Computed values

| Formula | Space group | System | experiment | Theory | Remark | Volume per atom [Å³/atom] |
|---|---|---|---|---|---|---|
| trigonal Nb4CoPtAl6 | P-3m1 | (0001) plane strained biaxially by -2.4% | - | r2SCAN | - | 14.6 |
| rhombohedral MoCo3Si4 | R3 | (0001) plane strained biaxially by -0.5% | - | PBEsol | - | 11.6 |
| tetragonal Al2Sc3Ga2N7 | I4mm | - | - | r2SCAN | - | 10.1 |
| tetragonal Mn5Fe2Co3 | P4/mmm | - | - | PBEsol | - | 10.9 |
| orthorhombic Hf2NbFe4Ge4 | Immm | spin polarization neglected | - | r2SCAN | - | 14.3 |
| tetragonal Ce2CoNiN | P4/mmm | - | - | PBEsol | - | 16.7 |
| rhombohedral Ba2Pd6GeAs | R-3m | - | - | PBEsol | - | 21.2 |
| orthorhombic BaPdS2 | Cmcm | - | - | optB88-vdW | - | 26.0 |
| Hf4Pd2AgAu5 | I4mm | I4mm order with 10% unlike pairs | - | MACE-MPA-0 (machine-learned potential) | - | 18.2 |
| trigonal NbMo2Se2Te4 | P3m1 | - | - | LDA | - | 23.5 |
| monoclinic Ba2LaTaO6 | P2_1/c | - | - | PBEsol | - | 15.9 |
| rhombohedral BaNiS2O8 | R-3 | - | - | LAK | - | 12.6 |
| trigonal Bi2Te3 | P-3m1 | (0001) plane strained biaxially by +2% | unstrained Bi2Te3 (R-3m): volume 33.87 Å³/atom (diffraction) | rev-vdW-DF2 | - | 36.5 |
| hexagonal YZnAl | P6_3/mmc | (0001) plane strained biaxially by -2.4% | - | PBEsol | - | 19.5 |
| trigonal PtAgCu2Al6 | P3m1 | - | - | LDA | - | 15.3 |
| SiSn | F-43m | +0.75% biaxial strain in the (111) plane | - | GFN1-xTB (tight binding) | - | 27.7 |
| monoclinic Pb2HgSe2Te | Cm | - | - | r2SCAN | - | 31.2 |
| spinel CoCr2O4 | Fd-3m | - | volume 10.34 Å³/atom (diffraction) | r2SCAN | not the ground state | 10.4 |
| orthorhombic TiV2C2 | Immm | - | - | PBEsol | - | 10.8 |
| orthorhombic Mg5OSe4 | Immm | - | - | HSE06 | - | 18.0 |
| tetragonal Au2GaAsSe4 | I-4 | - | - | PET-OMat-S (machine-learned potential) | - | 26.9 |
| Ce4Pt3AuIn2 | Amm2 | - | - | MS1 | - | 22.7 |
| tetragonal Mo2Ag2CoAl3 | P4mm | - | - | EAM (force field) | - | 16.3 |
| rhombohedral Sn3Ge12Si | R3m | (0001) plane strained biaxially by +1.6% | - | HSE06 | - | 25.6 |
| Hg3Zn2Se2Te3 | Imm2 | - | - | PET-OMat-S (machine-learned potential) | - | 31.2 |
| LiCdInTe2Se | Cm | - | - | r2SCAN | - | 31.5 |
| monoclinic C6H3I3 | C2/c | - | - | PET-OMAD-S+D3(BJ) (machine-learned potential) | - | 17.3 |
| orthorhombic MgCdTe2 | Amm2 | - | - | r2SCAN | - | 35.0 |
| TiGeO4 | C2/m | C2/m order with 25% unlike pairs | - | PBEsol | - | 11.0 |
| tetragonal Ni12AlP3 | P4/mmm | (100) plane strained biaxially by -0.8% | - | PET-MAD-S 1.6 (machine-learned potential) | - | 10.3 |
| rhombohedral PtAuAg2 | R-3m | - | - | EAM (force field) | - | 16.1 |
| monoclinic C6H4BCl3N2Se | C2/m | at 6 GPa | C6H4BCl3N2Se (C2/m) at ambient pressure: volume 14.43 Å³/atom (296 K, diffraction) | r²SCAN+rVV10 | - | 11.3 |